HSE06 run on AuBGeO4 (I-4) finished: calculated energy band gap = 2.07 eV
PBE0 run on BaTe3 (P-421m) (remark: doubtful: the result may owe much to the strain of another method's geometry) finished: calculated energy band gap = 1.93 eV
HSE06 run on YBiO2S (P3m1), on the lattice of LaBiO2S finished: calculated energy band gap = 3.25 eV
HSE12s run on Mo4SeTe7 (Cm) finished: calculated energy band gap = 1.04 eV
PBEsol run on FrAgF5 (C2/m), +2% biaxial strain in the (010) plane finished: calculated energy band gap = 0.00 eV
HSE12s+SOC run on vulcanite CuTe (Pmmn), +4.5% biaxial strain in the (001) plane finished: calculated energy band gap = 0.00 eV
PBEsol+DMFT run on HfNbWC2 (R3m) finished: calculated energy band gap = 0.00 eV
HISS run on TaV2Si6 (C222), on the lattice of TaNb2Si6 finished: calculated energy band gap = 0.00 eV
PBEsol run on RuSn2 (I4/mcm), +0.8% biaxial strain in the (100) plane finished: calculated energy band gap = 0.00 eV
HISS run on Mg2C3 (C2/m) finished: calculated energy band gap = 2.66 eV
r2SCAN run on CoSbS4 (C2/m) finished: calculated energy band gap = 0.65 eV
vdW-DF-cx run on La2RhGa (Amm2) finished: calculated energy band gap = 0.00 eV
HSE06 run on Hf3ZrRh2 (P4mm) finished: calculated energy band gap = 0.00 eV
LDA run on BeZn3Te4 (P-43m) finished: calculated energy band gap = 1.53 eV
HSE06 run on MnFePt2Ni4 (C222) finished: calculated energy band gap = 0.00 eV
TPSS run on Y2Pt3PdAl2 (P3m1) finished: calculated energy band gap = 0.00 eV
TASK run on Ge3SeTe2 (P3m1), -1.2% biaxial strain in the (0001) plane finished: calculated energy band gap = 0.64 eV
TASK run on SiBr3 (R-3), at 3 GPa finished: calculated energy band gap = 5.39 eV
LMBJ run on Sc2In2AlN5 (R-3m) finished: calculated energy band gap = 2.43 eV
DSH run on BaSrMo2O8 (Pm) finished: calculated energy band gap = 7.60 eV; vs experimental value: BaSrMo2O8 (alloy, I41/a): band gap 4.71 eV (nanostructure, UV-visible absorption)
PBEsol run on Cs4TlCl5 (I4), +2.4% uniaxial strain along [100], other dimensions held finished: calculated energy band gap = 4.20 eV
TASK run on Mg2Al2S2Se3 (P-3m1), -3% uniaxial strain along [1-100] finished: calculated energy band gap = 2.43 eV
PBEsol run on rutile SnO2 (P42/mnm) finished: calculated energy band gap = 0.88 eV; vs experimental value: band gap 3.5 eV (n-type electrode)
r2SCAN run on Sr2MgBN3 (P4/mmm) finished: calculated energy band gap = 0.98 eV